BaSrMn2O6 [Fm-3m] / optB86b-vdW (remark: not the ground state) / calculated band gap 0.00 eV
Pt₅Rh₃ [#139], (001) biaxial strain, ε = +1% / DFT-PBEsol / calculated band gap 0.00 eV
ZrSnTe₄ [#164], +1% (0001) biaxial strain, out-of-plane dimension fixed / r²SCAN+D3(BJ) / calculated band gap 0.00 eV
WMo₃Te₈ [#44], +2% (010) biaxial strain, out-of-plane dimension fixed / r²SCAN+rVV10 / calculated band gap 0.75 eV
Au₄Li [#166], (0001) biaxial strain, ε = -1.5% / DFT-r2SCAN / calculated band gap 0.00 eV
BaZn2Si2 [Imm2] / DFT-PBEsol / calculated band gap 0.00 eV
CuIn [#164], in the unit cell of AuIn / TPSS / calculated band gap 0.00 eV
Al₄TeSe₂S [#156] / DFT-PBEsol / calculated band gap 0.54 eV
PbSnSe₂ [#166], in the unit cell of PbSnS₂ / DFT-PBEsol / calculated band gap 0.00 eV
TiZr3O8 [I4/mmm], at 2 GPa / DFT-r2SCAN / calculated band gap 2.15 eV
ZrPtSi [#216], in the unit cell of TiPtSi / DFT-HSE06 / calculated band gap 2.03 eV
HfTiN₂ [#123], external pressure of 6 GPa / DFT-PBEsol / calculated band gap 0.00 eV
HfZr3CN3 [R3m], +1.5% uniaxial strain along [1-100], other dimensions held / DFT-PBEsol / calculated band gap 0.00 eV
HfZrO₄ [#115], (001) biaxial strain, ε = -0.8% / DFT-PBE / calculated band gap 4.33 eV
NaNbO₃ [#33], (001) biaxial strain, ε = -1.5% / PBE0@PBE / calculated band gap 5.47 eV; vs lab value: unstrained NaNbO3 (Pbcm): band gap 3.78 eV (295 K, spectroscopic ellipsometry)
K₄PtNiH₄ [#123] / B3LYP / calculated band gap 1.24 eV